Simulation summary

Calculations on a substitutional lead impurity at the indium site (5-fold site) in rhombohedral In2O3 (R3m, No. 160) (substituted fraction x = 1/14) with r2SCAN+rVV10 yield a substitutional energy of 2.58 eV.
With HSE06@PBE, we obtain for a (11-20)-oriented surface of trigonal PdRb2C2 (P-3m1, No. 164) (thickness t = 8.0 Å) an ionization potential (IP) of 3.56 eV.
Calculations on a neutral phosphorus vacancy (site 1 of 2) in monoclinic Ti5CP4 (C2/m, No. 12) (30-site supercell, all Δμ = 0 relative to the elemental phases) with PBE (remark: doubtful: it includes the strain energy of another functional's geometry) yield an energy of formation of 1.50 eV.
With r²SCAN, we obtain for CaPbTi2O6 (P4/mmm) an atomic volume of 11.8 Å³ per atom.
Calculations on ZrNCl (R-3m) with vdW-DF-C09 yield an atomic volume of 17.0 Å³ per atom. Experiment gives it a volume of 17.29 Å³/atom (diffraction).
Calculations on a (010)-oriented surface of orthorhombic CoRhAs (Pnma, No. 62) (thickness t = 7.6 Å) with SevenNet-0 (machine-learned potential) yield a surface energy per unit area of 1.49 J m-2.
With PBEsol, we obtain for a substitutional cadmium impurity at the indium site in rhombohedral AlGa2InO6 (R3, No. 146) (substituted fraction x = 1/4) a net μ_spin per cell of 0.999 μ_B and a largest local magnetic moment (spin contribution) of 0.101 μ_B.
Calculations on a neutral germanium vacancy in zinc blende SiGe (Ge-rich environment, 54 atoms per supercell) with optB88-vdW (remark: doubtful: it includes the strain energy of another functional's geometry) yield an energy of formation of 2.53 eV.
Calculations on a substitutional calcium impurity at the scandium site in cubic Cu4ScY3 (Im-3m, No. 229) (substituted fraction x = 1/4) with MACE-MPA-0 (machine-learned potential) yield a substitutional energy of 0.09 eV.
With PBEsol, we obtain for orthorhombic WTa (Cmmm, No. 65) (remark: doubtful: it includes the strain energy of another functional's geometry) a ΔEf of -0.04 eV atom⁻¹.
Calculations on monoclinic GeHfSn4N8 (Pm, No. 6) with r²SCAN (remark: doubtful: it includes the strain energy of another functional's geometry) yield a ΔEf of -0.12 eV atom⁻¹.
With BLYP, we obtain for the (110) surface of AlN (Fm-3m) (21.5 Å film) (remark: doubtful: it includes the strain energy of another functional's geometry) a surface energy per unit area of 2.63 J m-2.
Calculations on an ultrathin sheet of GaS with HSE06 yield a CBM depth below vacuum of 3.53 eV.
Calculations on the (11-20) surface of Ni4InSb (P-6m2) (8.6 Å film) with PBE yield a workfunction of 4.52 eV.
Calculations on a (101)-oriented surface of tetragonal SnSi2 (I4_1/amd, No. 141) (H-capped slab of thickness 4.0 Å) with PBE yield a CBM depth below vacuum of 3.53 eV.
Calculations on Ti2Cr6CN3 (C2) with MACE-MPA-0 (machine-learned potential) yield a ΔEf of -0.52 eV atom⁻¹.
With LDA, we obtain for a neutral P-on-Ga antisite (site 2 of 6) in Ga6Al2P7As (P3m1) (48-atom cell) (remark: doubtful) a calculated maximum gap around the Fermi energy of 0.275 eV.
With PBE, we obtain for a (100)-oriented surface of tetragonal Cd2SnTe3 (I4/mmm, No. 139) (thickness t = 8.8 Å) a mean distance to the closest neighbouring atom of 2.903 Å, a film thickness (nucleus to nucleus) of 7.254 Å and a min. internuclear distance of 2.859 Å.
With r²SCAN, we obtain for a substitutional antimony impurity at the tellurium site (site 3 of 7) in trigonal Mo4SeTe7 (P3m1, No. 156) (substituted fraction x = 1/21) a calculated HOMO-LUMO energy gap ΔEHL of 0.000 eV.
With PET-OMat-S (machine-learned potential), we obtain for a neutral nickel vacancy in trigonal AlCuNi (P3m1, No. 156) (27-site supercell, all Δμ = 0 relative to the elemental phases) an energy of formation of 1.42 eV.
With rev-vdW-DF2, we obtain for a substitutional antimony impurity at the titanium site in trigonal MoTiS3Te (P3m1, No. 156) (substituted fraction x = 1/4) an average DOS within approximately ±0.4 eV of the Fermi level of 0.428 states/eV per atom, a spin polarization near the Fermi level of 4.61 %, a net μ_spin per cell of 0.625 μ_B and a largest local magnetic moment (spin contribution) of 0.140 μ_B.
Calculations on LiNbO3-type TiMgO3 with PBEsol yield an elastic stiffness c33 of 266.6 GPa, an elastic stiffness c44 of 74.50 GPa, a highest Γ-point phonon frequency of the simulation cell of 780.4 1/cm, a ν (Hill average) of 0.289, a longitudinal sound velocity vl (polycrystalline) of 8.533 km s⁻¹ and a transverse sound velocity vt of the polycrystalline aggregate of 4.648 km s⁻¹. In experiments on TiMgO3 (ilmenite structure, R-3), the longitudinal speed of sound is 8.38 km/s (polycrystal) and the transverse speed of sound is 4.49 km/s (polycrystal).
Calculations on TiC2O6 (C222) with PBEsol yield an electron effective mass m* of 1.97 m₀.
With MACE-MPA-0 (machine-learned potential), we obtain for Si2CGe (I-42d) a GH of 38.83 GPa, a Young's modulus (Voigt–Reuss–Hill average) of 104.7 GPa, an elastic stiffness c11 of 149.1 GPa, an elastic stiffness c12 of 102.8 GPa, an elastic stiffness c13 of 97.31 GPa and an elastic stiffness c33 of 140.6 GPa.